Computed values

## NiPd3Te4Se4 [P3m1]
r2SCAN+rVV10 results
V/N: 21.5 Å³ per atom

## Cs8Li4Ga3AlAs8 [C2]
HSE06+D3 results
V/N: 26.5 Å³ per atom

## KAlSiO4 [I-4]
r2SCAN results
V/N: 15.3 Å³ per atom
lab value: KAlSiO4 (P63): volume = 14.32 Å³/atom (diffraction)

## Zn2AlAsSe2 [C222]
r2SCAN results
V/N: 22.8 Å³ per atom

## NaMg2Hf2Ta11 [P4/mmm]
r2SCAN results
V/N: 20.1 Å³ per atom

## Sc6Hf2N7 [P3m1]
r2SCAN results
V/N: 12.2 Å³ per atom

## Cs2Mo6Te3Se3 [P-6]
r2SCAN+rVV10 results
V/N: 27.5 Å³ per atom

## PtCuAl4 [P4/mmm]
r2SCAN results
V/N: 16.5 Å³ per atom

## Mg11Hg4SnTe16 [P-4m2]
HSEsol results
V/N: 33.9 Å³ per atom

## Pd4Ag3Hg [R-3m]
r2SCAN results
V/N: 16.3 Å³ per atom

## Sr2FeCrO5 [Pmc2_1]
r2SCAN+U results
V/N: 13.4 Å³ per atom

## Ca5Ga2HI [I4/mcm]
PBEsol results
V/N: 25.7 Å³ per atom

## K2In2GeSe6 [Cc]
r2SCAN+rVV10 results
V/N: 31.1 Å³ per atom

## BaCaMgP2 [Cmc2_1]
LAK results
V/N: 26.8 Å³ per atom

## CsScAl4CTe2Se4 [I-4m2]
r2SCAN results
V/N: 25.1 Å³ per atom

## ScTi3C4 [R-3m]
r2SCAN results
V/N: 10.7 Å³ per atom

## SbB3O6 [Cc]
r2SCAN results
V/N: 15.7 Å³ per atom

## Ca2Hf2N3 [R-3m]
r2SCAN results
V/N: 15.2 Å³ per atom

## AcF3 [P63/mmc]
r2SCAN results
V/N: 15.1 Å³ per atom

## ScSiTe [P4/nmm]
r2SCAN results
V/N: 21.5 Å³ per atom

## CaIr2C [P4/mmm]
r2SCAN results
V/N: 18.0 Å³ per atom

## L12 LuPt3
r2SCAN results
V/N: 16.6 Å³ per atom
lab value: volume = 16.33 Å³/atom (diffraction)

## KMg2V4Si8O24 [C2/m]
r2SCAN results
V/N: 11.9 Å³ per atom

## Bi2Ge3Te6 [R3m]
optB86b-vdW results
V/N: 30.5 Å³ per atom
lab value: volume = 28.37 Å³/atom (diffraction)